Calculated properties

Calculations on zinc-blende HgSe with HSEsol yield a volume of 28.4 Å³/atom. When it is measured, the volume is 28.07 Å³/atom (diffraction).
Calculations on Rh2VSn [I4/mmm] with LAK yield a volume of 16.0 Å³/atom. In the lab, it shows a volume of 15.04 Å³/atom (diffraction).
With B3LYP, we obtain for cubic Laves phase HfMo2 a volume of 18.3 Å³/atom. Experiment gives it a volume of 17.90 Å³/atom (diffraction).
With PBEsol, we obtain for Nb5Si3 (niobium silicide) [I4/mcm] a volume of 15.8 Å³/atom. In the lab, it shows a volume of 16.03 Å³/atom (diffraction).
With MACE-MPA-0 (a learned potential that was trained on PBE), at its own relaxed structure and not DFT's, we obtain for RhGe [Pnma] a volume of 15.5 Å³/atom. Experimentally, RhGe (Pnma) has a volume of 15.01 Å³/atom (diffraction).
Calculations on β-Ti3Au [Pm-3n] with SCAN yield a volume of 16.1 Å³/atom. Experiment gives it a volume of 16.54 Å³/atom (diffraction).
With BLYP, we obtain for KTaO3 [Pm-3m] a volume of 13.3 Å³/atom. Measurements on KTaO3 (Pm-3m) find a volume of 12.69 Å³/atom (298 K, diffraction).
Calculations on rhombohedral perovskite CsGeI3 with r²SCAN yield a volume of 44.6 Å³/atom. In the lab, CsGeI3 (R3m) shows a volume of 42.79 Å³/atom (293 K, diffraction).
Calculations on YCo3B2 (yttrium cobalt boride) [P6/mmm] with vdW-DF3-opt2 yield a volume of 10.7 Å³/atom. In experiments on it, the volume is 11.18 Å³/atom (diffraction).
Calculations on Ba3NiSb2O9 [P6_3mc] with r²SCAN+D4 yield a volume of 13.8 Å³/atom. Experiment gives it a volume of 14.15 Å³/atom (diffraction).
With vdW-DF3-opt2, we obtain for CdI2-type HfTe2 a volume of 29.6 Å³/atom.
With PBE, we obtain for sigma-phase Ta2Al a volume of 17.2 Å³/atom.
Calculations on Cs3Sb2Br9 [P-3m1] with LDA yield a volume of 33.9 Å³/atom. Experimentally, it has a volume of 37.80 Å³/atom (diffraction).
Calculations on alamosite (PbSiO3) with MS2 yield a volume of 14.8 Å³/atom. Experimentally, PbSiO3 (P2/c) has a volume of 14.93 Å³/atom (diffraction).
With r²SCAN0, we obtain for Cs2HgSn3Se8 (cesium mercury tin selenide) [P2_12_12_1] a volume of 35.2 Å³/atom. Experimentally, Cs2HgSn3Se8 (P212121) has a volume of 33.20 Å³/atom (293 K, diffraction).
With PET-MAD (a learned potential that was trained on r²SCAN), at its own relaxed structure and not DFT's, we obtain for MoSi2-type Hf2Cu [I4/mmm] a volume of 18.4 Å³/atom. When it is measured, the volume is 18.64 Å³/atom (diffraction).
With PBE+D3, we obtain for pyrite-type OsTe2 a volume of 21.9 Å³/atom. Experiment gives it a volume of 21.81 Å³/atom (diffraction).
Calculations on chalcopyrite ZnSnAs2 with BLYP yield a volume of 28.0 Å³/atom. Measurements on ZnSnAs2 (I-42d) find a volume of 25.04 Å³/atom (diffraction).
Calculations on rock-salt EuSe [Fm-3m] with rev-vdW-DF2 yield a volume of 27.6 Å³/atom. Measurements on EuSe (Fm-3m) find a volume of 29.66 Å³/atom (diffraction).
With PBE, we obtain for Sn2P2Se6 [P21/c] a volume of 27.2 Å³/atom. As measured, it has a volume of 25.25 Å³/atom (diffraction).
With BEEF-vdW, we obtain for D022 VPt3 [I4/mmm] a volume of 15.2 Å³/atom. Experimentally, VPt3 (I4/mmm) has a volume of 14.58 Å³/atom (diffraction).
Calculations on La3LuSe6 (lanthanum lutetium selenide) [Pnnm] with HSE06+D3 yield a volume of 25.9 Å³/atom. Experimentally, it has a volume of 26.68 Å³/atom (193 K, diffraction).
With vdW-DF2, we obtain for Pt2B [P63/mmc] a volume of 14.3 Å³/atom.
Calculations on CsDyZnTe3 (cesium dysprosium zinc telluride) [Cmcm] with revTPSS yield a volume of 36.3 Å³/atom. Measurements on CsDyZnTe3 (Cmcm) find a volume of 35.46 Å³/atom (153 K, diffraction).